DFT results

formula & symmetry & system & theory & remark & top zone-centre optical mode [cm-1] & lab value \\
\hline
ScPbIO6 & P312 & - & HISS & without LO-TO splitting & 762 & - \\
LaHgAsO & P4/nmm & - & HSE06 & without LO-TO splitting & 388 & - \\
h-boron nitride & - & - & LDA & without LO-TO splitting & 1392 & highest zone-centre phonon = 1366 cm⁻¹ (hexagonal, AA' stacking, Raman spectroscopy) \\
Sn2Si2CGe3 & Amm2 & - & PBEsol & without LO-TO splitting & 507 & - \\
CdHgZn2Te4 & I-4 & - & PBEsol & without LO-TO splitting & 182 & - \\
CsO3Br & R3m & - & PBEsol & without LO-TO splitting & 776 & - \\
ordered In0.75Ga0.25S & R3m & - & MACE-MPA-0+D3(BJ) (machine-learned potential) & without LO-TO splitting & 311 & - \\
InAl4P3As2 & Imm2 & - & HSE06 & without LO-TO splitting & 447 & - \\
TiSi & P4/mmm & on the lattice of TiAl & PBEsol & without LO-TO splitting & 270 & - \\
Hf2W2CN2 & Imm2 & - & PBEsol & without LO-TO splitting & 663 & - \\
Ta4NiCo & I422 & uniaxially strained by +1% along [001] & r2SCAN & without LO-TO splitting & 325 & - \\
PbHgSeTe & P3m1 & - & r2SCAN & without LO-TO splitting & 159 & - \\